According to r2SCAN, Mg4PbSiO8 (P3m1) has a calculated lowest direct band-gap energy E_dir of 2.495 eV.
According to MN15-L, C22H14N2O2S (C2/c, #15) has a calculated lowest direct band-gap energy E_dir of 2.043 eV.
At the r2SCAN+D3(BJ) level, 1T-PtS2 (P-3m1) (+1.12% shear strain between [1-100] and [0001]) shows a calculated lowest direct band-gap energy E_dir of 1.007 eV.
According to HSEsol, TlI-type SnS (-0.8% uniaxial strain along [010]) has a calculated lowest direct band-gap energy E_dir of 0.996 eV and a median ħω of optical transitions of 2.967 eV. Experiment gives unstrained SnS (orthorhombic alpha, Pnma) a smallest direct gap of 1.5 eV.
According to HSE06, Rb2Te5 (C2/m, #12) has a calculated lowest direct band-gap energy E_dir of 1.342 eV.
At the rVV10 level, C6H8N10O10 (P-1, #2) (+1.6% biaxial strain in the (010) plane) shows a calculated lowest direct band-gap energy E_dir of 2.270 eV.
According to HSE06, Ga4Al2PSb5 (R3, #146) (-3% biaxial strain in the (10-10) plane) has a calculated lowest direct band-gap energy E_dir of 0.527 eV, an E_strained − E_unstrained of 20.58 meV atom⁻¹ and an average in-plane normal stress (+ tensile, − compressive) of -3.936 GPa.
According to DD-RSH-CAM, rock-salt KBr (Fm-3m) has a calculated lowest direct band-gap energy E_dir of 7.635 eV. In experiments on it, the band gap is 7.4 eV (rock salt, mostly low-temperature values).